Calculated properties

| Formula | Space group | System | Functional | Remark | Result | observed |
|---|---|---|---|---|---|---|
| YBO2Se | Cmc2_1 | - | diffusion Monte Carlo on cohesion (with LDA's fixed nodes) | - | atomisation energy per atom calculated with diffusion QMC 6.46 eV atom⁻¹ | - |
| BaSbBr | Pnma | - | DFT-r2SCAN | - | net magnetization 0.0 μB/atom | - |
| Na3Fe4O8 | P-4 | - | DFT-r2SCAN | - | computed Eg 0.3 eV | - |
| TiAlSi | Cmcm | - | DFT-r2SCAN | - | V/N 15 A^3/atom | - |
| BaLuCuSe3 | Cmcm | - | DFT-r2SCAN | - | mass per unit volume 6.73 g/cm3; formation energy ΔEcp relative to the most competing phases -56 meV per atom; atomisation energy per atom 4.77 eV atom⁻¹ | - |
| K5NaP2 | Pmmn | - | r²SCAN+rVV10 | - | V/N 32 A^3/atom | - |
| MnCrO4 | P21/c | transition: Curie | r²SCAN+U fit to orders | - | Weiss temperature θ from a fit to spin-configuration energies 153 K | - |
| La4ZnAl3 | Amm2 | - | DFT-r2SCAN | - | computed Eg 0.0 eV | - |
| RbAl(SO4)2 | P-3m1 | - | DFT-r2SCAN | - | mass per unit volume 2.93 g/cm3; formation energy ΔEcp relative to the most competing phases 34 meV per atom; atomisation energy per atom 4.78 eV atom⁻¹ | - |
| BaCu4S3 | Cmcm | - | DFT-PBE | - | V/N 18 A^3/atom | volume = 18.24 Å³/atom (diffraction) |
| LaRhN | P4/mmm | element: H | DFT-r2SCAN | - | average binding energy per inserted H atom 0.41 eV | - |
| MoSi2-type Cr2Al | - | no spin | DFT-r2SCAN | - | shear modulus 114 GPa; elastic modulus 288 GPa | - |
| K2CuInCl6 | Fm-3m | - | r²SCAN+rVV10 | - | net magnetization 0.0 μB/atom | - |
| ScAuCd | P-62m | - | DFT-r2SCAN | - | shear modulus 31 GPa; elastic modulus 83 GPa | - |
| CoHfF6 | P-1 | - | r²SCAN+U | - | computed Eg 4.1 eV | - |
| delafossite AgAlO2 | R-3m | - | DFT-r2SCAN | - | V/N 11 A^3/atom | AgAlO2 (P63/mmc): volume = 11.09 Å³/atom (diffraction) |
| Tc3P | Pnma | - | DFT-r2SCAN | - | E_form -0.3 eV atom⁻¹ | - |
| CsKRuO4 | P-3m1 | - | DFT-r2SCAN | - | lowest zone-center optical phonon frequency -44 cm^-1; highest Γ-point phonon frequency without LO–TO splitting 868 cm^-1 | - |
| Co3InC | Pm-3m | - | DFT-r2SCAN | - | net magnetization 0.6 μB/atom | - |
| SrMo2O4 | P2_1/m | - | r²SCAN+U | - | highest magnetic moment on any atom 1.71 μ_B; volume magnetization μ0M 0.00 T | - |
| La2Cu2In | P4/mbm | - | DFT-PBE | - | V/N 25 A^3/atom | volume = 24.39 Å³/atom (diffraction) |
| LiMnF4 | P2_1/c | - | DFT-PBE | - | net magnetization 0.7 μB/atom | - |
| LiEuAs | P-6m2 | - | r²SCAN+rVV10 | - | compression modulus 47 GPa | - |
| K3BO3 | Cmcm | - | DFT-PBE | - | V/N 20 A^3/atom | - |
| RbCoS2 | I-4m2 | - | DFT-r2SCAN | - | computed Eg 0.0 eV | - |
| Tb2TeO6 | P-31m | - | DFT-r2SCAN | 4f moments left out | net magnetization 0.0 μB/atom | - |
| ZnGa4TcTe8 | P-4 | double counting: following, kelvin: 600 | PBEsol+DMFT at 600 K, paramagnetic | - | computed energy gap of the paramagnetic state from dynamical mean-field theory 0.5 eV; largest long-time local moment (z component, paramagnetic DMFT) 4.1 μ_B; largest DMFT instantaneous on-site magnetic moment (z component) 4.24 μ_B | - |
| FeBe3 | Pm-3m | - | DFT-r2SCAN | - | net magnetization 0.4 μB/atom | - |
| Ca4U2O9 | Cc | - | DFT-r2SCAN | - | V/N 15 A^3/atom | - |
| KB2F7 | P21/c | - | G0W0 from r²SCAN | - | smallest direct energy gap from single-shot GW with r²SCAN orbitals and eigenvalues 13.92 eV; direct QP gap minus fundamental QP gap (G_0W_0 from r2SCAN) 0.01 eV | - |
| LuTi3 | P63/mmc | - | DFT-r2SCAN | - | mass per unit volume 6.68 g/cm3; formation energy ΔEcp relative to the most competing phases 127 meV per atom; atomisation energy per atom 4.47 eV atom⁻¹; Fermi-level density of states 0.98 per eV per atom | - |
| omeiite (OsAs2) | Pnnm | - | DFT-r2SCAN | - | E_form -0.3 eV atom⁻¹ | - |